Simulation summary

[r2SCAN+rVV10] Hf2TaS2Se4 in P3m1, trigonal, uniaxial strain ∥ [0001]: -0.8%: average Poisson strain = 0.047 %
[LDA] SeS in P1, triclinic, under biaxial strain of +3% in the (001) plane, other dimensions fixed: calculated band-gap energy = 1.78 eV
[r2SCAN] Mn3Zn11 in Immm, orthorhombic: density of states within about 0.4 eV of the Fermi energy = 0.344 states/eV per atom, spin polarisation in the vicinity of the Fermi level = -33.80 %, maximum atom-resolved spin moment = 3.898 μB
[evGW0@r2SCAN] chalcopyrite AgGaS2 in I-42d, tetragonal, biaxial ε_∥ = -1.6%, (100) plane: calculated band-gap energy = 2.45 eV; vs experimental value: unstrained AgGaS2 (I-42d): band gap = 2.7 eV (77 K, photoluminescence excitation)
[PBEsol] Ba2MnMoO6 in I4/m, on the lattice of Sr2MnMoO6 (remark: doubtful): average nearest-neighbor distance ⟨d_NN⟩ = 2.084 Å, average distance from the Ba site to its 12 nearest neighbors = 2.737 Å
[r2SCAN] Li2HfSSe2 in C2/m: calculated band-gap energy = 1.16 eV
[HSE06] MgGeTe2 in P4/mmm: volume = 26.2 Å³/atom
[r2SCANh] In6AsP5 in P31m, trigonal, applied [11-20]–[1-100] shear of +4.5%: calculated band-gap energy = 1.31 eV
[HSE06] Li2Ta2Se3S in P3m1, trigonal: calculated band-gap energy = 1.06 eV
[PBEsol] D019 MoCo3 in P63/mmc, hexagonal, uniaxial strain ∥ [1-100]: -2%: density of states within about 0.2 eV of the Fermi energy = 0.850 states/eV per atom, spin polarisation in the vicinity of the Fermi level = 1.32 %, maximum atom-resolved spin moment = 0.313 μB, strain energy = 5.895 meV per atom, stress along the uniaxial loading direction (positive for tension) = -8.480 GPa
[HSE06] LaCe2SnO in P4/mmm, tetragonal: magnetization M = 0.55 μB per atom
[TASK] CH3F in P21/c, monoclinic: calculated minimum direct energy gap = 9.554 eV
[HSE06] calcite-type GaBO3 in R-3c, rhombohedral: calculated band-gap energy = 6.24 eV
[PBEsol] PtAg3 in Pm-3m, cubic: density of states within about 0.2 eV of the Fermi energy = 0.298 states/eV per atom, ⟨v_F⟩ = 8.173 10⁵ m/s
[HSE06] Mg3As2O8 in Cmce, orthorhombic: calculated band-gap energy = 4.97 eV
[SCAN+rVV10] CsNa2VO4 in I-42m, tetragonal: CBM effective mass = 1.87 mₑ
[rSCAN] HfPdAg in I4mm, tetragonal: density of states within about 0.2 eV of the Fermi energy = 0.341 states/eV per atom, ⟨v_F⟩ = 5.705 10⁵ m/s
[r2SCAN+rVV10] Ag6Pd in R-3, rhombohedral: volume = 16.5 Å³/atom
[WC] Li3AcAs2 in P-3m1, trigonal: directional harmonic mean hole mass ⟨1/m_h*⟩⁻¹ = 0.353 mₑ
[SevenNet-l3i5 (machine-learned potential)] Sc5Co4Ga in P4/mmm, tetragonal: lowest zone-center optical phonon frequency (negative if imaginary) = 39.82 cm^-1
[PBEsol+DMFT] Ni6FeCo5 in Immm, orthorhombic: maximum dynamically screened moment of a d shell in the paramagnetic state = 2.441 μB, largest equal-time local magnetic moment of any d shell = 2.687 μB
[PET-OMat-S (machine-learned potential)] PtPdSi2 in P4/mmm (remark: without LO-TO splitting): maximum zone-center phonon frequency (no LO-TO splitting) = 199 cm^-1
[r2SCAN0] Sc2Ti2O7 in Fd-3m, cubic: calculated band-gap energy = 5.00 eV
[TASK] high-pressure clinoenstatite (MgSiO3) in C2/c: CBM effective mass = 0.46 mₑ